{"formula": "GaAlSb2", "sg": "R3m", "xc": "PBE", "volume per atom [Å^3/atom]": 30.2}
{"formula": "O4 Pb1 Sn2 Zn1", "sg": "I4mm", "xc": "SevenNet-l3i5 (machine-learned potential)", "volume per atom [Å^3/atom]": 18.6}
{"formula": "Ba2 O6 Ta1 Y1", "sg": "P4/mmm", "xc": "PBEsol", "volume per atom [Å^3/atom]": 15.0}
{"formula": "Ba1 O6 Sb2", "sg": "P-31m", "xc": "PBEsol", "volume per atom [Å^3/atom]": 15.9, "observed": "volume 15.59 Å³/atom (294 K, diffraction)"}
{"formula": "Pd1 Pt1 Te2", "sg": "P-3m1", "xc": "r2SCAN", "volume per atom [Å^3/atom]": 21.9}
{"formula": "Mg2 S3 Se1 Zn2", "sg": "P3m1", "xc": "PBEsol", "volume per atom [Å^3/atom]": 21.6}
{"formula": "Au2 In1 Lu1", "sg": "Fm-3m", "case": "-3% biaxial strain in the (001) plane", "xc": "PBE", "volume per atom [Å^3/atom]": 20.6, "observed": "unstrained Au2 In1 Lu1 (Fm-3m): volume 19.84 Å³/atom (diffraction)"}
{"formula": "Nb1 Te4 W1", "sg": "P-6m2", "xc": "optB88-vdW", "volume per atom [Å^3/atom]": 27.2}
{"formula": "Ba4InNbO8", "sg": "C2/m", "xc": "MACE-MPA-0 (machine-learned potential)", "volume per atom [Å^3/atom]": 17.3}
{"formula": "Cu1 O4 Pb1 Ti1", "sg": "I4mm", "xc": "rev-vdW-DF2", "volume per atom [Å^3/atom]": 12.4}
{"formula": "O8 Si3 Ti1", "sg": "Cmmm", "xc": "RPBE", "volume per atom [Å^3/atom]": 11.1}
{"formula": "Ba1 O6 Sr1 Zr2", "sg": "P4/mmm", "xc": "LDA", "volume per atom [Å^3/atom]": 13.9}
{"formula": "Mn3RhN", "sg": "Pm-3m", "case": "+3.6% biaxial strain in the (001) plane", "xc": "SevenNet-0 (machine-learned potential)", "volume per atom [Å^3/atom]": 12.3}
{"formula": "Ag1 Au2 Sb1", "sg": "P-6m2", "xc": "PET-OMat-S (machine-learned potential)", "volume per atom [Å^3/atom]": 22.3}
{"formula": "CdHgZn2S4", "sg": "P3m1", "case": "+1.2% biaxial strain in the (0001) plane", "xc": "PBEsol", "volume per atom [Å^3/atom]": 22.4}
{"formula": "SnSi2Ge3", "sg": "C2221", "xc": "GFN1-xTB (tight binding)", "volume per atom [Å^3/atom]": 24.4}
{"formula": "HfSnSe4", "sg": "Imma", "xc": "PBEsol", "volume per atom [Å^3/atom]": 25.7}
{"formula": "Mn1 Ni1 Se2", "sg": "P-3m1", "case": "at 2.5 GPa", "xc": "PET-OMat-S (machine-learned potential)", "volume per atom [Å^3/atom]": 16.6}
{"formula": "N2 Sc1 Y1", "sg": "R-3m", "xc": "r2SCAN", "volume per atom [Å^3/atom]": 13.1}
{"formula": "Mg4GeSiO8", "sg": "P3m1", "case": "-0.8% uniaxial strain along [0001]", "xc": "PET-MAD-S 1.6 (machine-learned potential)", "volume per atom [Å^3/atom]": 10.6}
{"formula": "PbGeSiN4", "sg": "Pm", "xc": "PET-OMAD-S+D3(BJ) (machine-learned potential)", "volume per atom [Å^3/atom]": 12.6}
{"formula": "WMo3S8", "sg": "Pmm2", "xc": "GFN1-xTB (tight binding)", "remark": "doubtful: it relaxed to a cell whose proportions differ from the given one's by over 8%", "volume per atom [Å^3/atom]": 17.6}
{"formula": "Ba2 Cl1 P1", "sg": "R-3m", "case": "+1.5% uniaxial strain along [1-100]", "xc": "PET-OMat-S (machine-learned potential)", "volume per atom [Å^3/atom]": 36.6, "observed": "unstrained Ba2 Cl1 P1 (R-3m): volume 35.15 Å³/atom (diffraction)"}
{"formula": "Ru2Rh", "sg": "Cmcm", "case": "-3% biaxial strain in the (100) plane", "xc": "PBEsol", "volume per atom [Å^3/atom]": 12.9}